Computed values

Ga2InPAs2 (space group P3m1), (0001) in-plane biaxial strain of +3%; GFN1-xTB (tight binding); strain energy per atom: 15.01 meV/atom; half-trace of the in-plane stress tensor (compression negative): 3.193 GPa
NbS2, sheet, -1% uniaxial strain in its plane, at right angles to a shortest lattice vector; DFT (r2SCAN); electron work function: 5.40 eV
hydrogen chloride (space group I4mm), at 1.5 GPa; RPA@r2SCAN; relative enthalpy ΔH vs. the Pnma polymorph: 11.24 meV/atom
Ag4Ge (space group P4/nbm); r2SCAN+SOC; volume: 18.2 Å³/atom
Fe13CoIr2 (space group P4/mmm); DFT (r2SCAN); volume: 12.1 Å³/atom
PuOs2Sn2 (space group I4/mmm); DFT (r2SCAN); ΔH_f: 0.08 eV atom⁻¹
ordered CdSnAs0.5Sb1.5 (space group C2); DFT (r2SCAN); volume: 33.2 Å³/atom
Ga6TeSe2S3 (space group P3m1), +1.5% strain along [1-100], no Poisson relaxation; PET-OMat-S+D3(BJ) (machine-learned potential); strain energy per atom: 1.516 meV/atom; tension-positive uniaxial stress: 1.336 GPa
indium antimonide (space group P-6m2); hybrid DFT (HSE06); density of states N(E) averaged over approximately E_F ± 0.2 eV: 0.428 states/eV per atom; average Fermi velocity: 12.66 10⁵ m/s
Li2InICl2 (space group I-42m); AM05; hole effective mass (harmonic mean over directions): 1.233 m0
KBe2F5 (space group C2), +1% uniaxial deformation along [001]; hybrid DFT (HSE06); calculated direct gap E_g,dir: 9.473 eV; strain energy per atom: -0.048 meV/atom; tension-positive uniaxial stress: 0.230 GPa
Y8Au (space group P-62m); DFT (LDA); density of states N(E) averaged over approximately E_F ± 0.2 eV: 1.178 states/eV per atom
Mn4AgC2As (space group P-6m2); PET-OMat-S (machine-learned potential); volume: 11.8 Å³/atom
SrNiIn (space group Pnma); vdW-DF-cx; density of states N(E) averaged over approximately E_F ± 0.4 eV: 0.691 states/eV per atom
scandium phosphide (space group P-6m2); DFT-PBEsol; density of states N(E) averaged over approximately E_F ± 0.2 eV: 0.167 states/eV per atom; average Fermi velocity: 4.268 10⁵ m/s
ordered PbSe0.8Te0.2 (space group Immm); PET-OMat-S (machine-learned potential); ΔH_f: -0.53 eV atom⁻¹
CuGa2Te4 (space group P-42m); hybrid DFT (HSE06); transverse sound velocity v_t of the polycrystalline aggregate: 1.446 km/s; Debye temperature from elastic wave velocities: 156.4 K
Nb4Fe4Ru4Al3Ga (space group P-43m); PET-OMat-S (machine-learned potential) (remark: without LO-TO splitting); highest Γ-point phonon frequency: 360 cm^-1
SrRu2S6 (space group P-31m); hybrid DFT (HSE06); optical absorption threshold at 10 per micron: 1.364 eV; reflectivity at 589 nm: 35.50 %; refractive index n (λ = 589 nm): 3.618; imaginary part of the refractive index at 589 nm: 1.054; refractive index n (λ = 193 nm): 1.977; imaginary part of the refractive index at 193 nm: 1.656
ordered Cs2Cd0.5Zn0.5Ge (space group C2/m), (001) in-plane biaxial strain of -3%; DFT (r2SCAN); electron effective mass: 0.53 m0
KRuO3 (space group P21/c), (001) in-plane biaxial strain of -0.5%; r2SCAN+D3(BJ)-ATM; net spin moment: 0.20 μB/atom
Co3Pd2Si5 (space group P4/mmm); DFT-PBEsol; density of states N(E) averaged over approximately E_F ± 0.2 eV: 0.726 states/eV per atom; G_VRH: 38.02 GPa; Young's modulus (Voigt–Reuss–Hill average): 107.6 GPa; single-crystal elastic constant C11: 252.7 GPa; single-crystal elastic constant C12: 186.1 GPa; single-crystal elastic constant C13: 191.9 GPa
Eu2Au4AgSn3 (space group P-4m2); PBEsol+U; density of states N(E) averaged over approximately E_F ± 0.2 eV: 0.383 states/eV per atom; spin polarisation of the electronic states near the Fermi level: 4.11 %; highest spin moment of any atom: 6.742 μB
PbMoSe3Te (space group Pm); r2SCAN+rVV10; mass density: 7.046 g/cm3; average nearest-neighbor distance: 2.612 angstrom; lattice constant a: 6.546 angstrom; lattice parameter b: 3.602 angstrom; cell length c: 7.160 angstrom; interaxial angle β in the conventional cell: 111.2 deg
Sr2Au4AgSn3 (space group P-4m2), +1% biaxial strain in the (001) plane; hybrid DFT (HSE06); density of states N(E) averaged over approximately E_F ± 0.2 eV: 0.299 states/eV per atom; strain energy per atom: 0.808 meV/atom; half-trace of the in-plane stress tensor (compression negative): 0.581 GPa
ScBi3Ru2O9 (space group C2/m), at 10 GPa; hybrid DFT (HSE06); calculated VBM–CBM gap: 0.00 eV
Fe6Co3PdNi2 (space group P4/mmm); SevenNet-0 (machine-learned potential); bulk modulus B: 120 GPa
Tl2CrF6 (space group P-3m1); DFT-PBEsol (remark: without LO-TO splitting); highest Γ-point phonon frequency: 568 cm^-1
TiMoGe (space group Pnma); DFT (r2SCAN); volume: 15.8 Å³/atom
Ba2Bi2O5 (space group P21/c), at 1.5 GPa; SevenNet-l3i5 (machine-learned potential); volume: 19.2 Å³/atom
ordered In0.6Al0.4N (space group C2/m); DFT-PBEsol; volume: 10.9 Å³/atom
antimony trioxide (space group Cmcm); optB88-vdW (remark: doubtful: it relaxed to a cell whose proportions differ from the given one's by over 8%); calculated direct gap E_g,dir: 0.841 eV [measured: Sb2O3 (Pccn): optical gap 3.32 eV (taking the transition as direct, at an unstated temperature, by diffuse reflectance, on a powder)]